Benchmark for C6H16Cl4N4Pt (P21/c)

### Volume
| source | value | notes |
|---|---|---|
| r²SCAN+rVV10 | 10.7 Å³/atom | calculated |
| expt. | 11.09 Å³/atom | 150 K, diffraction |